Computed values

- monoclinic CdSnSi2O6 (C2/c, #15): LDA hole effective mass (harmonic mean over directions) 1.309 m0
- orthorhombic Ta2O5 (Pmmn, #59), +0.75% biaxial strain in the (100) plane: PBE theoretical lowest direct bandgap 3.063 eV [experiment: unstrained Ta2O5 (Amm2): band gap = 4.0 eV (powder, diffuse reflectance)]
- RuCoNi3Al5 (Amm2), +3% uniaxial strain along [010]: PBE a-axis lattice constant 2.933 angstrom, b-axis lattice constant 4.197 angstrom, c-axis lattice parameter 20.38 angstrom, mass density 6.236 g/cc, average nearest-neighbour interatomic distance 2.495 angstrom, minimum first-shell coordination distance d_min of Ni 2.483 angstrom
- monoclinic AlSc4InN6 (C2/m, #12): PET-OMAD-S (machine-learned potential) bulk elastic modulus 207 GPa
- cubic Ge3N4 (I-43d, #220): SevenNet-l3i5 (machine-learned potential) bulk elastic modulus 182 GPa [experiment: Ge3N4 (Fd-3m): bulk modulus = 254 GPa (room-temperature compression curve)]
- hexagonal HfSeTe (P6_3mc, #186): MACE-MPA-0 (machine-learned potential) (remark: doubtful: it includes the strain energy of another functional's geometry) E_form -1.0 eV atom⁻¹
- hexagonal HgTe (P6_3/mmc, #194): r²SCAN (remark: doubtful: it includes the strain energy of another functional's geometry) total energy with respect to the P3221 structure 113.9 meV/atom
- orthorhombic ZrTaCu2 (Pmma, #51): PET-OMat-S (machine-learned potential) bulk elastic modulus 142 GPa